First-principles data

Task: estimate the r2SCAN meta-GGA result for orthorhombic Hg2K (Imma).
Answer: lattice constant a 5.228 Å, lattice parameter b 8.020 Å and unit cell dimension c 9.018 Å
Experiment gives Hg2K (Imma) a = 5.16, b = 8.1, c = 8.77 Å (diffraction, on the paper's own axes).

Q: What does DFT-LDA give for a thin (10-10)-oriented layer of NbTa2P3 (~10 Å slab cut parallel to the {11-20} planes of the hexagonal parent structure)?
A: The workfunction is 4.13 eV.

Task: estimate the r2SCAN+rVV10 result for neutral Pb on the Sb site in monoclinic PbSb2O3S3 (Cm) (27-atom simulation cell, with respect to the elemental phases) (remark: doubtful: it includes the strain energy of another functional's geometry).
Answer: formation energy E_f 2.19 eV

Task: estimate the DFT (PBE) result for a neutral O interstitial in rhombohedral InCdYO4 (R3m) (28-atom simulation cell, with respect to the elemental phases) (remark: doubtful: it includes the strain energy of another functional's geometry).
Answer: formation energy E_f 1.01 eV

Q: What does DFT (PBEsol) give for a neutral In vacancy in trigonal ordered CuIn0.5Al0.5Se2 (P-3m1) (32-atom simulation cell, with respect to the elemental phases) (remark: doubtful: it includes the strain energy of another functional's geometry)?
A: The formation energy E_f is 2.61 eV.

Q: What does DFT (PBEsol) give for a thin (001)-oriented layer of SrH2 (approximately 14 Å thick)?
A: The ionisation energy is 4.18 eV.

Q: What does Vashishta (force field) give for the (110) surface plane of InP (12.4 Å thick)?
A: The surface energy σ is 0.60 J/m².
As measured, the (110) surface of InP (F-43m) has a surface energy of 0.86 J/m² ((110) face, fracture surface energy).

Q: What does DFT (PBEsol) give for the (001) surface plane of tetragonal NbTi2N3 (I4/mmm) (12.8 Å thick)?
A: The DOS within ~0.2 eV of E_F is 0.500 states/eV per atom.

Q: What does r2SCAN meta-GGA give for Ti-site Zr in orthorhombic MoTiSi2 (Pmn2_1) (dopant: Zr, 12.5%)?
A: The lattice constant a is 3.956 Å, the lattice parameter b is 6.086 Å, the unit cell dimension c is 4.859 Å, the average distance from the dopant site to its 7 nearest neighbors is 2.697 Å and the relative change in volume per atom is 1.373 %.

Task: estimate the PBE+D3(BJ) result for a 2D sheet of rhombohedral Hg2AsI (R3m) (1 monolayer).
Answer: heat of formation -0.04 eV/atom

Q: What does PET-OMat-S (machine-learned potential) give for rock salt ZnO (Fm-3m)?
A: The atomic volume is 10.2 Å³/atom.
In experiments on ZnO (P63mc), the volume is 11.90 Å³/atom (293 K, diffraction).

Task: estimate the PET-OMAD-S (machine-learned potential) result for cubic In4PN3 (P-43m).
Answer: polycrystalline shear wave velocity 2.490 km/s and Debye temperature from elastic constants 319.3 K